First-principles data

A P-for-Se substitution (next to 3 Mo) in orthorhombic TiMo3Se6Te2 in Imm2 (1 in 12) was studied in DFT (LDA), where its density of states within about 0.4 eV of the Fermi energy equals 0.490 states/eV per atom. A neutral As vacancy defect (site 1 of 4) in monoclinic In2Ga3PAs4 in Cm (30-atom cell) was studied in hybrid DFT (HSE06), where its theoretical largest Eg near the Fermi energy equals 0.628 eV and its theoretical occupied-unoccupied gap equals 0.000 eV. Within DFT (r2SCAN), a Pb-for-Ti substitution in cubic titanium trialuminide (6.25% Pb) is found to have an a-axis length of 3.980 Å, a ⟨dNN⟩ (dopant site, 12-fold coordination) of 2.902 Å and a ΔV_atom/V_atom of 1.881 %. Within DFT (r2SCAN), orthorhombic TiW3N4 in Imm2 is found to have a density of states within about 0.2 eV of the Fermi energy of 0.382 states/eV per atom. In experiments on CeO2 (Fm-3m), the electron affinity is 4 eV (from conduction band minimum versus vacuum). The (111) surface of ceria (CeO2) in Fm-3m (9.3 Å film) was studied in DFT (r2SCAN), where its E_vac − E_CBM equals 4.40 eV. Within DFT (PBEsol), a neutral Cr vacancy defect in hexagonal TaCrAlC in P-6m2 (32-atom cell) is found to have a density of states within about 0.4 eV of the Fermi energy of 0.521 states/eV per atom and a maximum atom-resolved spin moment of 0.000 μB. Within DFT (LDA), a (1 0 0)-oriented orthorhombic CdHgOSe surface in Pca2_1 (16.7 Å film) is found to have an E_vac − E_CBM of 5.46 eV. Within DFT (r2SCAN), tetragonal BaAuAl6 in P4/mmm is found to have a density of states within about 0.4 eV of the Fermi energy of 0.239 states/eV per atom. a (1 1 0)-oriented tetragonal Ta2WMo surface in P4/mmm (6.8 Å film) was studied in BEEF-vdW, where its work function equals 4.91 eV. Within r²SCAN+rVV10+SOC, orthorhombic Nb3SiN in Cmcm (remark: doubtful: it includes the strain energy of another functional's geometry) is found to have a ΔEf of -0.97 eV per atom. Within DFT (r2SCAN), triclinic SnGeSe4 in P1 (remark: doubtful: it includes the strain energy of another functional's geometry) is found to have a formation energy referenced to the Fdd2 phases of GeSe2 and SnSe2 of 7.511 meV/atom. tetragonal Co2AgAl3 in P4/mmm was studied in hybrid DFT (HSE06), where its theoretical bandgap equals 0.00 eV. A Sb-for-Ge substitution in tetragonal Sc2V2GeSi in P4mm (1 in 4) was studied in DFT (r2SCAN), where its a-axis length equals 3.762 Å, its c equals 7.252 Å, its ⟨dNN⟩ (dopant site, 9-fold coordination) equals 2.796 Å and its ΔV_atom/V_atom equals 1.885 %. A neutral Bi vacancy defect in hexagonal Sc4GaC2Bi in P-6m2 (32-atom cell) was studied in rVV10, where its density of states within about 0.4 eV of the Fermi energy equals 0.470 states/eV per atom. As measured, CdF2 (Fm-3m) has a volume of 13.03 Å³/atom (diffraction). tetragonal CdF2 (cadmium fluoride) in P4_2/mnm was studied in DFT (PBEsol), where its mean atomic volume equals 15.2 Å³ per atom. Within hybrid DFT (HSE06), the (110) surface of AuSnInSe3 in Cmcm (11.5 Å film) is found to have a VBM depth below vacuum of 5.68 eV. Within DFT (r2SCAN), a (11-20)-oriented trigonal Sr2CN2F2 surface in P-3m1 (8.0 Å film) is found to have a surface energy per unit area of 0.61 J m-2. CaLa2Ag6 in P6/mmm was studied in hybrid DFT (HSE06), where its mean atomic volume equals 25.1 Å³ per atom. A neutral Pt vacancy defect (6-fold site) in hexagonal SrPt4B in P6/mmm (36-atom cell, from the pure elements) was studied in DFT (PBEsol), where its E_f equals 0.84 eV. Within hybrid DFT (HSE06), a (1 0 1)-oriented tetragonal Ba3Mg2 surface in P4/mmm (4.2 Å film) (remark: doubtful: it includes the strain energy of another functional's geometry) is found to have a surface energy per unit area of 0.46 J m-2. a (0 1 0)-oriented monoclinic CuP4 surface in P2_1/c (7.3 Å film) was studied in DFT (r2SCAN), where its density of states within about 0.2 eV of the Fermi energy equals 0.315 states/eV per atom. Within hybrid DFT (HSE06), a Zn-for-Al substitution (next to 6 Al, 3 Ta and 3 Ti) in rhombohedral Ti3Ta2Al2C3 in R3m (1 in 8) is found to have a substitution energy of 0.68 eV. Within HISS, a (1 1 0)-oriented tetragonal FeRh2Al3 surface in P4/mmm (4.1 Å film) is found to have a magnetic moment per atom of 0.40 μ_B/atom. A Ni-for-Ga substitution (site 2 of 6) in trigonal Ga3AlP3Sb in P3m1 (1 in 18) was studied in r²SCAN+rVV10, where its maximum atom-resolved spin moment equals 0.569 μB.